When sodium cadmium sulfide (Na2Cd3S6) (#115) is calculated with hybrid DFT (HSE06), the calculated minimum vertical gap between the valence and conduction bands is 1.03 eV and the calculated Eg (with SOC) is 0.98 eV.

When gold titanium selenide (AuTiSe4) (#12) (spin-paired calculation) is calculated with r2SCAN+rVV10, the calculated minimum vertical gap between the valence and conduction bands is 0.55 eV.

We ran hybrid DFT (HSE06) on 2H-barium manganite (#194) and found that its calculated minimum vertical gap between the valence and conduction bands is 3.92 eV.

We ran r2SCAN+U on La2NiInO6 (P21/m) and found that its calculated minimum vertical gap between the valence and conduction bands is 0.65 eV.

When Li3SrCuTe3 (R3m) is calculated with hybrid DFT (HSE06), the calculated minimum vertical gap between the valence and conduction bands is 2.60 eV.

When LaCuSeS (#59) is calculated with hybrid DFT (HSE06), the calculated minimum vertical gap between the valence and conduction bands is 0.30 eV and the calculated Eg (with SOC) is 0.22 eV.

We ran r2SCAN+rVV10 on Fr2SbH (I4mm) and found that its calculated minimum vertical gap between the valence and conduction bands is 1.34 eV.

We ran r2SCAN+rVV10 on SnSiO4 (#5) and found that its calculated minimum vertical gap between the valence and conduction bands is 1.80 eV.

We ran hybrid DFT (HSE06) on cerium hafnium oxide (Ce3HfO8) (#221) and found that its calculated minimum vertical gap between the valence and conduction bands is 3.57 eV.

When (NH4)3Ta3Cl10 (R-3m) is calculated with DFT (r2SCAN), the calculated minimum vertical gap between the valence and conduction bands is 1.64 eV.

When VBN2 (#186) is calculated with hybrid DFT (HSE06), the calculated minimum vertical gap between the valence and conduction bands is 1.77 eV.

When B3O3N (#155) is calculated with hybrid DFT (HSE06), the calculated minimum vertical gap between the valence and conduction bands is 5.99 eV.

When ScSn2SbS6 (#14) is calculated with HSE06+D3, the calculated minimum vertical gap between the valence and conduction bands is 1.63 eV and the ρ_calc is 4.45 g/cc.

When Hg3BeS4 (P2/c) is calculated with r2SCAN+rVV10, the calculated minimum vertical gap between the valence and conduction bands is 1.37 eV.

We ran hybrid DFT (HSE06) on scheelite-type scandium vanadate and found that its calculated minimum vertical gap between the valence and conduction bands is 3.98 eV. Experiment gives ScVO4 (I41/amd) an optical gap of 3.49 eV (77 K, lowest band of the luminescence excitation spectrum).

We ran hybrid DFT (HSE06) on Ga2AlAs3 (Cc) and found that its calculated minimum vertical gap between the valence and conduction bands is 1.86 eV.